compound, symmetry, case, observed, functional, remark, volume [Å³ per atom]
Au2MgSiS3Se, Cm, -, -, DFT-HSE06, -, 22.4
Au7Ni3, C2/m, -, -, MACE-MPA-0 (machine-learned potential), -, 16.0
Ag2ZnSiSSe3, Cc, -, -, DFT-HSE06, -, 23.5
Ag2SiO3, P212121, uniaxially strained by -0.8% along [010], unstrained Ag2SiO3 (P212121): volume 13.35 Å³/atom (diffraction), DFT-PBEsol, -, 13.2
TiTcNiAl, F-43m, -, -, PET-OMat-S (machine-learned potential), -, 13.6
VNb2TaSi4, Pmmm, at 12 GPa, -, DFT-r2SCAN, -, 14.1
IrGe, Pnma, -, volume 15.37 Å³/atom (diffraction), optB88-vdW, -, 16.4
In2Al5P3Sb4, R3m, -, -, DFT-PBEsol, -, 26.7
Mg3MoN3, Cmcm, (001) plane strained biaxially by +1.6%, -, PET-OMAD-S (machine-learned potential), doubtful: it relaxed to a cell whose proportions differ from the given one's by over 8%, 12.4
HgZn3S4, P3m1, (0001) plane strained biaxially by +2%, -, CHGNet 0.3.0 (machine-learned potential), -, 22.3
C2H2N2S, Pnma, -, -, rVV10, -, 13.9
TaCo, Pm-3m, -, -, PET-OMat-S (machine-learned potential), not the ground state, 14.6
MgSn2HgSe4, Cmmm, -, -, PET-OMat-S (machine-learned potential), -, 25.4
Zn2STe, R3m, -, -, DFT-r2SCAN, -, 23.9
AgCuS, Cmcm, (001) plane strained biaxially by -3%, unstrained AgCuS (Cmcm): volume 18.00 Å³/atom (diffraction), SevenNet-0 (machine-learned potential), -, 19.0
Ru2PtPdNi4, Pmm2, -2% biaxial strain in the (010) plane, -, DFT-PBEsol, -, 12.1